Simulation summary

compound & symmetry & system & functional & remark & result & measured \\
\hline
monazite-type BiO$_4$P & - & - & SCAN & - & theoretical widest gap in the density of states around E$_F$ 4.223 eV; theoretical energy of the lowest unoccupied state relative to the highest occupied state 4.223 eV & optical gap = 3.8 eV (from a Tauc plot for an indirect gap, at an unstated temperature, by diffuse reflectance, on a powder) \\
Al$_5$As$_8$Ga$_2$In & Cm & thallium substituting for aluminum (site 1 of 5), 1 in 10 & r²SCAN+D3(BJ)-ATM & - & theoretical widest gap in the density of states around E$_F$ 1.279 eV; theoretical energy of the lowest unoccupied state relative to the highest occupied state 1.279 eV & - \\
BiO$_4$V & Pnna & - & CAM-B3LYP & - & theoretical widest gap in the density of states around E$_F$ 6.484 eV; theoretical energy of the lowest unoccupied state relative to the highest occupied state 6.484 eV & - \\
BaO$_3$Sr$_2$ & Immm & calcium substituting for barium, 20% Ca & GW (G0W0@r²SCAN) & - & theoretical widest gap in the density of states around E$_F$ 4.336 eV; theoretical energy of the lowest unoccupied state relative to the highest occupied state 4.336 eV & - \\
O$_4$SrW & C2/c & nickel substituting for tungsten, 1 in 4 & HSE & - & theoretical widest gap in the density of states around E$_F$ 2.061 eV; theoretical energy of the lowest unoccupied state relative to the highest occupied state 1.607 eV; net magnetic moment of the simulation cell (spin only) 4 μ_B; largest local spin magnetic moment μ$_{spin}$ 1.186 μ_B & - \\
AlB$_5$N$_6$ & C2 & - & DD-RSH-CAM & - & theoretical widest gap in the density of states around E$_F$ 6.014 eV; theoretical energy of the lowest unoccupied state relative to the highest occupied state 6.014 eV & - \\
trigonal Se & - & - & DFT-LDA & doubtful: it relaxed to a cell whose proportions differ from the given one's by over 8% & theoretical widest gap in the density of states around E$_F$ 0.221 eV; theoretical energy of the lowest unoccupied state relative to the highest occupied state 0.221 eV & band gap = 1.75 eV (hexagonal, approximate value, optical) \\
BiLa$_3$O$_3$ & C2/m & sulfur substituting for oxygen (site 3 of 3), 16.7% S & GW (G0W0@r²SCAN) & - & theoretical widest gap in the density of states around E$_F$ 0.945 eV; theoretical energy of the lowest unoccupied state relative to the highest occupied state 0.945 eV & - \\
GeSi$_{13}$ & Cm & arsenic substituting for silicon (site 7 of 7), 1 in 65 & r²SCAN+rVV10 & - & theoretical widest gap in the density of states around E$_F$ 0.629 eV; theoretical energy of the lowest unoccupied state relative to the highest occupied state 0.000 eV & - \\
InNa$_5$S$_4$ & P2$_1$/m & - & HSE & - & theoretical widest gap in the density of states around E$_F$ 3.091 eV; theoretical energy of the lowest unoccupied state relative to the highest occupied state 3.091 eV & - \\
HfO$_3$Sr & R$\bar{3}$c & neutral hafnium-on-strontium antisite, 40-atom cell & HSE & - & theoretical widest gap in the density of states around E$_F$ 4.006 eV; theoretical energy of the lowest unoccupied state relative to the highest occupied state 1.825 eV & undoped HfO3Sr (cubic perovskite, Pm-3m): band gap = 6.1 eV \\
Ga2S2Te & I41md & - & HSE & - & theoretical widest gap in the density of states around E$_F$ 3.065 eV; theoretical energy of the lowest unoccupied state relative to the highest occupied state 3.065 eV & - \\
delafossite AgAlO$_2$ & R$\bar{3}$m & chromium substituting for silver, 14.3% Cr & HSE & - & theoretical widest gap in the density of states around E$_F$ 1.251 eV; theoretical energy of the lowest unoccupied state relative to the highest occupied state 1.251 eV; net magnetic moment of the simulation cell (spin only) 5 μ_B; largest local spin magnetic moment μ$_{spin}$ 4.002 μ_B & undoped AgAlO2 (R-3m): optical gap = 3.6 eV (powder, diffuse reflectance) \\
Ga8Se5S3 & P3m1 & - & GW (G0W0@PBEsol) & - & theoretical widest gap in the density of states around E$_F$ 1.949 eV; theoretical energy of the lowest unoccupied state relative to the highest occupied state 1.949 eV & - \\
beta-BiO$_4$Ta & - & rhodium substituting for tantalum (site 1 of 2), 1 in 4 & HSE & - & theoretical widest gap in the density of states around E$_F$ 1.430 eV; theoretical energy of the lowest unoccupied state relative to the highest occupied state 0.861 eV; net magnetic moment of the simulation cell (spin only) 2 μ_B; largest local spin magnetic moment μ$_{spin}$ 0.763 μ_B & undoped BiO4Ta (P-1): band gap = 2.77 eV (powder, UV-visible diffuse reflectance) \\
CaGa$_4$O$_7$ & C2/c & ruthenium substituting for gallium (site 2 of 2), 1 in 16 & DFT-LDA & doubtful & theoretical widest gap in the density of states around E$_F$ 1.869 eV & - \\
Bi$_2$O$_4$Sr & R$\bar{3}$m & germanium substituting for bismuth, 1 in 8 & r²SCAN+D3(BJ) & doubtful: the moment doesn't fit the electron count, so bands are partly filled on this k-mesh & theoretical widest gap in the density of states around E$_F$ 1.148 eV; theoretical energy of the lowest unoccupied state relative to the highest occupied state 0.000 eV & - \\
CdI$_6$Sn$_2$ & C2/m & neutral iodine interstitial, 27-atom cell & DFT-LDA & doubtful: the cell, or its vacuum, may be too small for this result & theoretical widest gap in the density of states around E$_F$ 0.337 eV; theoretical energy of the lowest unoccupied state relative to the highest occupied state 0.000 eV & - \\
CuO$_4$Se & C2/c & - & PBEsol+U & - & theoretical widest gap in the density of states around E$_F$ 1.594 eV; theoretical energy of the lowest unoccupied state relative to the highest occupied state 1.594 eV & - \\
AgS$_2$ & P2/c & neutral lithium interstitial defect, 24-atom cell & DFT-LDA & - & theoretical widest gap in the density of states around E$_F$ 0.713 eV; theoretical energy of the lowest unoccupied state relative to the highest occupied state 0.000 eV & - \\
IrNbBa2O6 & Fm-3m, #225 & Sr atom occupying a Ba lattice site, substitution level 1/8 & HSE & - & theoretical widest gap in the density of states around E$_F$ 2.963 eV; theoretical energy of the lowest unoccupied state relative to the highest occupied state 2.963 eV & - \\
thortveitite-type Ge$_2$O$_7$Sc$_2$ & C2/m & indium substituting for germanium, 1 in 6 & DD-r²SCANH & doubtful & theoretical widest gap in the density of states around E$_F$ 4.402 eV & - \\
scheelite-type O$_4$ScV & - & - & HSE & - & theoretical widest gap in the density of states around E$_F$ 3.978 eV; theoretical energy of the lowest unoccupied state relative to the highest occupied state 3.978 eV & O4ScV (I41/amd): optical gap = 3.49 eV (77 K, lowest band of the luminescence excitation spectrum) \\
AlGa$_3$S$_2$Se$_2$ & P3m1 & neutral gallium-on-aluminum antisite, 32-atom cell & HISS & - & theoretical widest gap in the density of states around E$_F$ 2.271 eV; theoretical energy of the lowest unoccupied state relative to the highest occupied state 2.271 eV & - \\